First-principles data

crystal	symmetry	case	theory	remark	calculated E_g [eV]	experiment
GaAlAsSb	P3m1	-	PBEsol	-	0.33	-
α-Ga2O3	R-3c	+2.4% uniaxial strain along [11-20], other dimensions held	PBEsol	-	2.42	unstrained Ga2O3 (α, corundum, R-3c): band gap = 5.1 eV
Cd2SnGeO6	R3	at 8 GPa	B3LYP	-	3.03	-
Cd3SSeTe	Cm	Cm order with 57% unlike pairs	HSE06@PBE	-	1.15	-
cubic LaAlO3	Pm-3m	+3% uniaxial strain along [110]	GW (G₀W₀@PBE)	-	4.37	unstrained LaAlO3 (R-3c): band gap = 5.6 eV (single crystal, optical measurement)
ScCd2	I41/amd	on the lattice of ScZn2	PBE	-	0.00	-
Zn8S5Se3	P3m1	-	PBEsol+D3(BJ)	-	1.38	-
ZrSi2N4	Pm	-	PBE0@PBE	-	4.16	-
InAlN2	R3m	-	PBE0@PBE	-	2.37	Al0.5In0.5N (alloy, wurtzite, P63mc): optical gap = 2.56 eV (film, sputtered on sapphire, degenerate n-type 10^20-10^21 cm-3, Burstein-Moss shifted)
ZrO2	P42/nmc	-	GW (G₀W₀@PBE)	-	5.52	band gap = 5.8 eV (tetragonal)
In5P4As	I-4m2	+1.5% biaxial strain in the (001) plane, other dimensions held	r2SCAN	-	0.62	-
antiperovskite MgCo3C	Pm-3m	-	LDA	-	0.00	-
K2LaScTe4	C2/m	-	PBE	-	1.06	-
TaNbN2	C2/m	+4.5% shear strain between [001] and [010]	PBE	-	0.00	-
SnC7	Cm	-	GFN1-xTB (tight binding)	doubtful: it relaxed to a cell whose proportions differ from the given one's by over 8%	0.00	-
HfTiO4	Pmc21	+0.75% biaxial strain in the (100) plane	r²SCAN+D3(BJ)-ATM	-	3.17	HfTiO4 (orthorhombic, Pbcn): optical gap = 3.42 eV (film, as deposited, indirect allowed transition, XPS Hf:Ti 0.48:0.52, optical absorption)